First-principles data

| formula | symmetry | case | method | result | experiment |
|---|---|---|---|---|---|
| Ca2La3N4 | C2/m | - | HSE06 hybrid DFT | calculated smallest direct band-gap energy Eg,dir 0.64 eV | - |
| Ag3SbSe2S2 | C2 | - | GW (G0W0 from r2SCAN) | calculated smallest direct band-gap energy Eg,dir 1.14 eV; calculated Eg (with SOC) 1.14 eV; calculated SOC-corrected minimum direct gap 1.14 eV | - |
| wurtzite-stannite Cu2ZnGeS4 | Pmn21 | - | GW (G0W0 from r2SCAN) | calculated smallest direct band-gap energy Eg,dir 1.78 eV; calculated Eg (with SOC) 1.78 eV; calculated SOC-corrected minimum direct gap 1.78 eV | smallest direct gap = 2.38 eV (300 K, electrolyte electroreflectance), band gap = 2.1 eV (orthorhombic) |
| RbAgOsCl6 | P1 | - | r2SCAN+rVV10 | calculated smallest direct band-gap energy Eg,dir 0.32 eV; calculated Eg (with SOC) 0.28 eV | - |
| Ir2S3 | Pbcn | - | GW (G0W0 from r2SCAN) | calculated smallest direct band-gap energy Eg,dir 1.47 eV; calculated Eg (with SOC) 1.40 eV; calculated SOC-corrected minimum direct gap 1.42 eV | - |
| K8I3Cl4 | C2/m | - | r2SCAN+rVV10 | calculated smallest direct band-gap energy Eg,dir 0.74 eV; calculated Eg (with SOC) 0.48 eV | - |
| La2Zr2O7 | Cmc2_1 | - | GW (G0W0 from r2SCAN) | calculated smallest direct band-gap energy Eg,dir 5.78 eV; calculated Eg (with SOC) 5.77 eV; calculated SOC-corrected minimum direct gap 5.77 eV | - |
| half-Heusler HfPdSn | - | - | GW (G0W0 from r2SCAN) | calculated smallest direct band-gap energy Eg,dir 1.67 eV; calculated Eg (with SOC) 0.54 eV; calculated SOC-corrected minimum direct gap 1.48 eV | - |
| CaZn2N2 | P-3m1 | on the r2SCAN structure | G0W0 from PBE | calculated smallest direct band-gap energy Eg,dir 1.90 eV | band gap = 1.8 eV (trigonal P-3m1, powder, 300 K, diffuse reflectance) |
| chalcopyrite CuGaTe2 | I-42d | r2SCAN+rVV10 optimized structure | G0W0 from r2SCAN | calculated smallest direct band-gap energy Eg,dir 1.41 eV | band gap = 1.24 eV (at about 300 K) |
| Sc6AtO12 | R-3 | - | r2SCAN meta-GGA | calculated smallest direct band-gap energy Eg,dir 0.57 eV; calculated Eg (with SOC) 0.57 eV | - |
| CuGeON | Pmc2_1 | - | GW (G0W0 from r2SCAN) | calculated smallest direct band-gap energy Eg,dir 2.92 eV; calculated Eg (with SOC) 2.54 eV; calculated SOC-corrected minimum direct gap 2.92 eV | - |
| SrCu2O2 | I4_1/amd | using the r²SCAN-relaxed structure | G0W0 from PBE | calculated smallest direct band-gap energy Eg,dir 3.19 eV | band gap = 3.3 eV (298 K) |
| chalcopyrite AgGaSe2 | - | using the r²SCAN-relaxed structure | G0W0 from HSE06 | calculated smallest direct band-gap energy Eg,dir 1.89 eV | band gap = 1.83 eV |
| ZrCl3 | P63/mcm | - | r2SCAN meta-GGA | calculated smallest direct band-gap energy Eg,dir 0.33 eV | - |
| kesterite Cu2ZnSnS4 | - | - | GW (G0W0 from r2SCAN) | calculated smallest direct band-gap energy Eg,dir 1.19 eV; calculated Eg (with SOC) 1.18 eV; calculated SOC-corrected minimum direct gap 1.18 eV | - |